[r2SCAN+rVV10] TlDy2InSe4 [R-3m]: density ρ = 7.09 g/cc, energy above the convex hull of competing phases = 19 meV per atom
[r2SCAN+D4] copper(II) telluride (CuTe) [R-3m]: E_form = 0.0 eV per atom; vs measured: CuTe (Pmmn): formation enthalpy -23.19 kJ/mol (powder, 298 K, high-speed emf)